Compound; Symmetry; Case; Functional; Result; measured
ordered Ga₀.₆Al₀.₄Sb; R3m; -; GGA-PBEsol; "lattice constant a 4.342 Å; lattice constant c 53.06 Å; density 5.013 g/cm³; mean distance to the nearest neighbour 2.652 Å; shortest distance between two atoms 2.645 Å"; -
CoNiSi₄; C2/m; -; GGA-PBE; "lattice constant a 12.62 Å; lattice constant b 3.803 Å; lattice constant c 6.595 Å; density 4.902 g/cm³; mean distance to the nearest neighbour 2.313 Å; β of the conventional cell 100.1 °"; -
HfSSe; P3m1; P substituting for S, 1 in 9; PBE+D3(BJ); "lattice constant a 3.649 Å; lattice constant c 5.861 Å; mean distance from the doped site to its 3 nearest neighbours 2.542 Å; change in volume per atom -1.460 %"; -
beta-CuBr; -; -; GGA-PBE; "lattice constant a 4.039 Å; lattice constant c 6.645 Å; density 5.074 g/cm³; mean distance to the nearest neighbour 2.476 Å; mean distance from Br to its 4 nearest neighbours 2.480 Å"; "a = 4.06 Å (hP4); CuBr (γ, F-43m): density = 5.26 g/cm³ (X-ray density)"
3R-AgInO₂; -; -; GGA-PBEsol; "lattice constant a 3.279 Å; lattice constant c 18.82 Å"; a = 3.277, c = 18.878 Å (diffraction)
TaSiC₂; P3m1; -; GGA-PBE; "lattice constant a 3.218 Å; lattice constant c 5.556 Å; density 7.768 g/cm³; mean distance to the nearest neighbour 1.968 Å; shortest distance between two atoms 1.935 Å"; -
zinc-blende ZnS; F-43m; I substituting for S, 1 in 16; GGA-PBEsol; "lattice constant a 5.429 Å; mean distance from the doped site to its 4 nearest neighbours 2.773 Å; change in volume per atom 4.030 %"; -
TiSnS₄; C2/m; point defect Ga_Ti, with 16.7% gallium; PBE+D3(BJ); "lattice constant a 12.55 Å; lattice constant b 3.548 Å; lattice constant c 6.250 Å; mean distance from the doped site to its 6 nearest neighbours 2.488 Å; change in volume per atom 0.032 %"; -